[Boltzmann equation in PET-MAD, on a structure that the potential relaxed and DFT didn't] Hg2SnSe4 (I-4, No. 82), temperature: 300: mean lattice thermal conductivity at 300 K by the Boltzmann equation in a learned potential = 0.76 W/(m K), lattice thermal conductivity in its best direction at 300 K by the Boltzmann equation in a learned potential = 0.82 W/(m K), lattice thermal conductivity in its worst direction at 300 K by the Boltzmann equation in a learned potential = 0.63 W/(m K), ratio of the best direction's lattice thermal conductivity to the worst's at 300 K by the Boltzmann equation in a learned potential = 1.31, mean lattice thermal conductivity with one isotope of each element at 300 K by the Boltzmann equation in a learned potential = 0.77 W/(m K), mean width of the phonons, as a share of their frequency, at 300 K by the Boltzmann equation in a learned potential = 5.4 %
[DD-r2SCANH with spin-orbit coupling] NaSbSe2 (P2_1/c, No. 14): excess of the least direct gap over the band gap by DD-r2SCANH = 0.21 eV
[r2SCAN meta-GGA] Mg2CoH5 (I4/mmm, No. 139), no spin: density = 2.96 g/cm³, cohesive energy = 2.72 eV/atom, states at Fermi level = 0.386 per eV per atom; vs measured: Mg2CoH5 (P4/nmm): density 2.882 g/cm³
[GW (G0W0 from r2SCAN)] KSbF6 (Fm-3m, No. 225): computed band gap = 11.52 eV
[r2SCAN meta-GGA] Mg (Pm-3n): density = 1.75 g/cm³, cohesive energy = 1.66 eV/atom, states at Fermi level = 0.296 per eV per atom; vs measured: Mg (P63/mmc): cohesive energy 145 kJ/mol, or 1.5 eV per atom (0 K); Mg (hex, P63/mmc): density 1.74 g/cm³
[r2SCAN meta-GGA] AgMnCl3 (R3c, No. 161): largest atomic moment = 4.41 μB, magnetisation = 0.00 T, lead of parallel spins over the best other order = -48 meV per magnetic atom
[HSE06 hybrid DFT] BaFe2Se4 (I4/m, No. 87): computed least direct gap = 2.30 eV, density = 4.92 g/cm³
[r2SCAN+U] SrCa3MnO5 (P21/m): density = 4.11 g/cm³, energy above competing phases = 46 meV/atom
[r2SCAN meta-GGA] ScIr2B (Fd-3m), no spin: density = 12.29 g/cm³, cohesive energy = 6.24 eV/atom, states at Fermi level = 0.63 per eV per atom
[r2SCAN+U] MnAlF5 (C2/c): volume = 12.0 Å³/atom; vs measured: MnAlF5 (Cmcm): volume 12.03 Å³/atom (diffraction)
[r2SCAN meta-GGA] KCu4S4 (Imm2, No. 44): formation energy = -0.45 eV/atom
[HSE06 hybrid DFT] TlVF6 (P4_2/mcm, No. 132): computed band gap = 2.89 eV
[r2SCAN+U] AgCuNiF6 (Pc, No. 7): net magnetic moment = 0.00 μB/atom
[r2SCAN meta-GGA] YMn2ReO6 (P2_1, No. 4): formation energy = -2.33 eV/atom
[r2SCAN meta-GGA] Ti3Fe9Si4 (P4/mmm): net magnetic moment = 0.25 μB/atom
[DFT (PBE)] K2PtAt6 (P4/mnc, No. 128), compare: unasked: volume in PBE = 42.39 Å³ per atom, formation energy in PBE = -0.613 eV per atom